With HSE06, we obtain for BaRhGe3 (I4mm) a computed electronic band gap of 0.00 eV.
Calculations on NbVMn2 (Fm-3m) (on the lattice of NbVMo2) with LDA (remark: doubtful) yield a magnetic moment of 0.00 Bohr magnetons per atom.
Calculations on ScLuS2F2 (Imma, No. 74) with r2SCAN+SOC yield a hole effective mass (harmonic mean over directions) of 0.495 m_e and a mixing enthalpy with respect to P4/nmm ScSF and P4/nmm LuSF of 11.90 meV per atom.
With r²SCAN, we obtain for beta-cristobalite SiO2 (I-42d, No. 122) ((100) plane strained biaxially by +4.5%) a volume per atom of 16.7 Å3/atom. As measured, unstrained SiO2 (P3221) has a volume of 12.56 Å³/atom (diffraction).
With PBEsol, we obtain for AlLiK2H6 (Fm-3m, No. 225) (3 GPa) a lowest ω_opt(Γ) (< 0 if imaginary) of 172.3 1/cm, an orientationally averaged electronic relative permittivity εr,∞ of 3.775, an orientationally averaged refractive index in the long-wavelength limit of 1.943 and a refractive index difference ne − no of 0.000.
With HISS, we obtain for Sn4SSe2Te (C2/m, No. 12) a volume per atom of 27.5 Å3/atom.
With AM05, we obtain for ZnNiPtAl (I-4m2, No. 119) a density of states within about 0.2 eV of the Fermi energy of 0.313 states/eV per atom and an average Fermi velocity of 7.629 10⁵ m/s.
Calculations on Cd2Ca5Ba3 (P1, No. 1) with r²SCAN yield a computed electronic band gap of 0.00 eV.
With PBEsol, we obtain for BeZnSeTe (Pmm2) (+3.6% uniaxial strain along [001]) (remark: without LO-TO splitting) a top zone-centre optical mode of 487 1/cm.
With LDA, we obtain for Sr2CuPdCl8 (Fmmm) (remark: not the ground state) a computed electronic band gap of 0.00 eV.
With optB86b-vdW, we obtain for AuCs4HCl2 (P2/m, No. 10) an electron band mass of 0.50 m_e.
With HSEsol, we obtain for Al9NbTi2 (Fmmm, No. 69) a polycrystalline longitudinal sound velocity of 8.373 km/s, a S-wave velocity of the polycrystalline material of 5.295 km/s and a Debye temperature from elastic constants of 696.5 K.
Calculations on LaLi2KP2 (P-3m1, No. 164) with PBEsol yield a hole effective mass (harmonic mean over directions) of 0.434 m_e, a Voigt–Reuss–Hill shear modulus of 28.36 GPa, a Young's modulus E in the Hill approximation of 67.00 GPa, a C11 of 97.82 GPa and a C12 of 11.38 GPa.
With PBEsol, we obtain for PtNb2Ta2 (Cm, No. 8) a volume per atom of 17.0 Å3/atom.
With PBEsol, we obtain for CdCu2SiS2Te2 (C2, No. 5) (-1% axial strain in the [001] direction) a lowest ω_opt(Γ) (< 0 if imaginary) of 49.92 1/cm.
Calculations on Al2RhRu2Nb (P4mm, No. 99) with HSE06 yield a density of states within about 0.2 eV of the Fermi energy of 0.344 states/eV per atom.
With HSE06, we obtain for BiAgBaSe3 (P21/m, No. 11) a volume per atom of 29.2 Å3/atom.
With PET-OMAD-S (machine-learned potential), we obtain for ZrSi2C3 (Pmm2) (remark: without LO-TO splitting) a top zone-centre optical mode of 790 1/cm.
With HSE06, we obtain for BaKSb (P63/mmc, No. 194) a computed min. direct gap of 0.611 eV and a hole effective mass (harmonic mean over directions) of 0.187 m_e.
Calculations on ZnNi2Ga (Fm-3m) with HSE06 yield a computed electronic band gap of 0.00 eV.
With PET-OMat-S (machine-learned potential), we obtain for Zn2MnBa2Sb2O2 (I4/mmm, No. 139) a Voigt–Reuss–Hill shear modulus of 27.17 GPa, a Young's modulus E in the Hill approximation of 69.16 GPa, a C11 of 103.3 GPa, a C12 of 54.87 GPa, a C13 of 31.30 GPa and a C33 of 53.50 GPa.
Calculations on TiZrHfS6 (P312, No. 149) with r2SCAN+D3(BJ) (remark: without LO-TO splitting) yield a top zone-centre optical mode of 341 1/cm.
With PET-OMat-S (machine-learned potential), we obtain for Cu2PbSrAs2 (P-3m1, No. 164) (remark: without LO-TO splitting) a top zone-centre optical mode of 196 1/cm.
Calculations on TaRbF6 (Fm-3m, No. 225) (+2% axial strain in the [001] direction) with PBEsol (remark: without LO-TO splitting) yield a top zone-centre optical mode of 678 1/cm.
Calculations on Sc3GaAlN5 (I4mm) with PBEsol yield a volume per atom of 10.4 Å3/atom.
With PBEsol, we obtain for ZnPd8 (I4/mmm, No. 139) a lowest ω_opt(Γ) (< 0 if imaginary) of 119.8 1/cm.
With PBEsol, we obtain for Al3AgAs2Te2 (P-4m2, No. 115) ((100) plane strained biaxially by +0.8%) a volume per atom of 26.5 Å3/atom.
Calculations on SnMgF6 (Fm-3m, No. 225) with r²SCAN yield a computed electronic band gap of 6.04 eV.
Calculations on Sn2InCu4Au (Pmm2, No. 25) with PET-OMAD-S (machine-learned potential) yield an E_form of 0.03 eV atom⁻¹.
Calculations on InRh2Fe (Fm-3m, No. 225) with PBEsol yield a lowest ω_opt(Γ) (< 0 if imaginary) of 152.2 1/cm.
Calculations on Si2GeSn (P3m1, No. 156) with PET-OMat-S (machine-learned potential) yield a volume per atom of 24.7 Å3/atom.
Calculations on TaHf3C4 (P4/mmm, No. 123) with PBEsol yield a C33 of 599.7 GPa, a C44 of 190.3 GPa, a Voigt-Reuss-Hill Poisson ratio ν_VRH of 0.195, a polycrystalline longitudinal sound velocity of 6.407 km/s, a S-wave velocity of the polycrystalline material of 3.944 km/s and a Debye temperature from elastic constants of 568.2 K.